Computed values

Task: estimate the r²SCAN+D3(BJ) result for C10H10O4Te2 (No. 2) (at a pressure of 1.5 GPa).
Answer: computed lowest direct bandgap 2.823 eV

Q: What does rVV10 give for C8H6Te2 (No. 14)?
A: The E_form is 0.15 eV atom⁻¹.

Q: What does AM05 give for TaNbCo2Si4 (No. 115)?
A: The V/N is 13.0 A^3/atom.

Task: estimate the rVV10+SOC result for LaMnSiN (No. 129).
Answer: density of states within about 0.2 eV of the Fermi energy 0.419 states/eV per atom, largest local magnetic moment (spin contribution) 1.417 μB and magnitude of the largest atomic orbital magnetic moment 0.025 μB

Q: What does PET-OMAD-S (machine-learned potential) give for Mg4CuGa (No. 97)?
A: The VRH shear modulus G is 21.90 GPa, the E_Hill is 57.58 GPa, the c11 is 69.62 GPa, the c12 is 45.42 GPa, the c13 is 37.66 GPa and the c33 is 86.10 GPa.

Q: What does DFT (r2SCAN) give for Ag5BiO5 (No. 12) ((001) plane strained biaxially by +1.6%, remaining dimensions unchanged)?
A: The density of states within about 0.4 eV of the Fermi energy is 0.351 states/eV per atom, the strain-induced change in total energy is 4.259 meV/atom and the mean in-plane normal stress in the tension-positive convention is 3.089 GPa.

Q: What does SevenNet-l3i5 (machine-learned potential) give for GdScCu4 (No. 51)?
A: The V/N is 17.0 A^3/atom.

Task: estimate the LAK result for KScSe2 (P4/mbm).
Answer: E_form -1.46 eV atom⁻¹

Q: What does DFT (r2SCAN) give for RbK4CuAs2 (R-3m)?
A: The V/N is 31.4 A^3/atom.

Q: What does DFT-PBEsol give for B8AsP3Sb4 (No. 5)?
A: The electron band mass is 0.28 m₀.

Task: estimate the rSCAN result for GeSiC (No. 164) (remark: doubtful: it includes the strain energy of another functional's geometry).
Answer: E_form 0.15 eV atom⁻¹

Q: What does r²SCAN+D3(BJ) give for AsCl3 (R-3) (at 8 GPa)?
A: The min. optical phonon freq. at Γ (imag. as negative) is 94.46 cm⁻¹.

Q: What does DFT (r2SCAN) give for TaP (No. 187)?
A: The V/N is 15.8 A^3/atom.

Q: What does DFT-PBEsol give for PbPo (F-43m)?
A: The V/N is 49.4 A^3/atom.
In the lab, PbPo (Fm-3m) shows a volume of 35.77 Å³/atom (diffraction).

Q: What does DFT-PBEsol give for Fe2PdAl2B2 (No. 65) (ε_biax = -1.6% in the (001) plane)?
A: The density of states within about 0.2 eV of the Fermi energy is 0.432 states/eV per atom, the DOS spin polarization near EF is 0.22 %, the largest local magnetic moment (spin contribution) is 1.058 μB, the strain-induced change in total energy is 6.493 meV/atom and the mean in-plane normal stress in the tension-positive convention is -6.329 GPa.

Q: What does DFT (LDA) give for Ta3NbW2Ag2 (No. 25) (at a pressure of 3 GPa)?
A: The density of states within about 0.2 eV of the Fermi energy is 0.833 states/eV per atom.